GGA-PBEsol gives Cu₄Zn₂Al (I4/mmm, No. 139) a calculated energy band gap of 0.00 eV.
GGA-PBEsol gives LaO2 (C2/m) a K0 of 131 GPa.
GGA-PBEsol predicts that Cd₅SSe₃Te (R3m, No. 160) (remark: without LO-TO splitting) has a highest optical phonon frequency at Γ of 273 1/cm.
LDA gives Ga2Al2PSb3 (Fmm2) an average volume per atom of 26.1 Å³/atom.
revTPSS gives HfCo₂Ga (Fm-3m, No. 225) (uniaxially strained by -1% along [111]) a total magnetic moment per atom of 0.25 μB/atom. Measurements on unstrained HfCo2Ga (Fm-3m) find a saturation moment per atom of 0.15 μB.
r2SCAN+D3(BJ)-ATM predicts that Sr3Zn3BiAs2H3 (R3) has an average volume per atom of 19.6 Å³/atom.
r²SCAN gives Ga₄AlAs₃Sb₂ (R3m, No. 160) (remark: doubtful: the gap is so narrow that the bands may be crossed or inverted) a calculated lowest direct band-gap energy E_dir of 0.025 eV.
PET-MAD-S 1.6 (machine-learned potential) predicts that MoSi2-type Ti₂Pd (I4/mmm, No. 139) ((110) biaxial strain, ε = +1.5%) has a lowest optical phonon frequency at Γ (imaginary shown as negative) of 150.6 1/cm.
PET-OMat-S (machine-learned potential) gives Ti₄As₅ (I4/m, No. 87) a Hill shear modulus of 49.08 GPa, a VRH-averaged elastic modulus E of 124.6 GPa, a second-order elastic constant C11 of 175.0 GPa, a second-order elastic constant C12 of 52.48 GPa, a second-order elastic constant C13 of 29.18 GPa and a second-order elastic constant C33 of 242.2 GPa.
r²SCAN predicts that double perovskite NaLa₂TaO₆ ((010) biaxial strain, ε = -0.8%) (remark: without LO-TO splitting) has a highest optical phonon frequency at Γ of 740 1/cm.
r²SCAN gives CSi₂ (I4₁/amd, No. 141) a mass density of 2.884 g/cc, an average nearest-neighbor distance of 1.942 Å, a lattice constant a of 3.311 Å, a c-axis lattice parameter of 14.32 Å and a ⟨d⟩ from the C site to its 4 NNs of 1.942 Å.
GFN1-xTB (tight binding) predicts that diamond cubic Sn ((110) biaxial strain, ε = -0.5%) has an average volume per atom of 34.2 Å³/atom. Experimentally, unstrained Sn (Fd-3m) has a volume of 34.19 Å³/atom (diffraction).